First-principles data

r²SCAN run on Ti7S12 [P-1, no. 2] finished: volume per atom = 18.6 Å3/atom
r²SCAN run on Sr4NiRh2C5 [C2/m] finished: volume per atom = 18.6 Å3/atom
r²SCAN run on Ca3In2O6 [Pmc21] finished: volume per atom = 13.3 Å3/atom
r2SCAN+rVV10 run on C6H4B2Cl6N2Se [C2/c, no. 15] finished: volume per atom = 15.7 Å3/atom; vs measured: volume = 16.10 Å³/atom (296 K, diffraction)
r2SCAN+rVV10 run on IrCeI [P-3m1, no. 164] finished: volume per atom = 31.0 Å3/atom
r²SCAN run on GaCrTa [Imma, no. 74] finished: volume per atom = 14.8 Å3/atom
r2SCAN+rVV10 run on Ti4GaTe8 [F-43m, no. 216] finished: volume per atom = 27.4 Å3/atom
r²SCAN run on Cr2TiSe4 [C2/m] finished: volume per atom = 20.3 Å3/atom
r²SCAN run on Pd2MnSc [Fm-3m, no. 225] finished: volume per atom = 16.4 Å3/atom
r²SCAN run on Ru2MgSi2 [P4/mbm, no. 127] finished: volume per atom = 13.8 Å3/atom
r²SCAN run on InPtPd6 [C2/m, no. 12] finished: volume per atom = 15.4 Å3/atom
r²SCAN run on AuPtPd4 [P4/mmm, no. 123] finished: volume per atom = 15.4 Å3/atom
r²SCAN run on LuZn3P3 [P63/mmc] finished: volume per atom = 18.9 Å3/atom
r2SCAN+U+rVV10 run on MnMgCs2Br6 [R-3m, no. 166] finished: volume per atom = 31.4 Å3/atom
r2SCAN+rVV10 run on WNi2Se4 [I-42m, no. 121] finished: volume per atom = 22.6 Å3/atom
r²SCAN run on InRh3C [Pm-3m, no. 221] finished: volume per atom = 13.6 Å3/atom